Computed values

Task: estimate the DFT (PBE) result for the (001) surface of rock-salt YN in Fm-3m (12.3 Å film).
Answer: surface energy per unit area 1.0 J/m²

Q: What does PBE+D3(BJ) give for InS in P63/mmc?
A: The calculated electronic band gap is 0.8 eV.
Measurements on InS (Pnnm) find a band gap of 1.9 eV (single crystal, 300 K, optical measurements).

Q: What does DFT (PBE) give for the (0001) surface of hexagonal SnPb3 in P6_3/mmc (film thickness 8.5 Å)?
A: The electronic density of states near the Fermi level (within about 0.2 eV) is 0.909 states/eV per atom.

Task: estimate the PET-MAD-S 1.6+D3(BJ) (machine-learned potential) result for the (11-20) surface of trigonal Ga2InAs2Sb in P3m1 (film thickness 4.3 Å).
Answer: surface energy per unit area 0.5 J/m²

Task: estimate the DFT (PBEsol) result for orthorhombic GaTa3Be in Cmmm.
Answer: formation energy per atom -0.3 eV/atom

Q: What does rigid-ion Morse (force field) give for the (1 0 0) surface of orthorhombic GeSiO4 in Pmn2_1 (film thickness 5.6 Å)?
A: The surface energy per unit area is 1.3 J/m².

Task: estimate the DFT (PBE) result for rhombohedral NbTaLi2O6 in R3.
Answer: Γ-point frequency of the computational cell's topmost phonon branch 870.0 1/cm and energy of mixing ΔE_mix (reference states: LiNbO3 and LiTaO3, both in space group R3c) 2.111 meV atom⁻¹

Task: estimate the SevenNet-l3i5 (machine-learned potential) result for trigonal Ca2BaF6 in P-3m1.
Answer: B_0 68 GPa

Task: estimate the r2SCAN meta-GGA result for a neutral C vacancy (site 1 of 3) in Si6C5Ge in Pmm2 (48-atom cell).
Answer: electronic density of states near the Fermi level (within about 0.4 eV) 0.067 states/eV per atom

Q: What does LAK give for the Sb_Al⁰ defect (next to 2 P and 2 Sb) in orthorhombic Al4P3Sb in Amm2 (32-atom host supercell) (remark: doubtful)?
A: The M_tot per cell is 0.244 μ_B and the maximum atom-resolved spin moment is 0.032 μ_B.

Q: What does DFT (PBE) give for the Va_Si⁰ defect (10-fold site) in rhombohedral PdRuSi4 in R-3m (pure-element reservoirs, 24-atom supercell)?
A: The E_form is 1.3 eV.

Q: What does r2SCAN meta-GGA give for the (1 1 0) surface of tetragonal AgTi in P4/nmm (film thickness 6.0 Å)?
A: The calculated electronic band gap is 0.0 eV.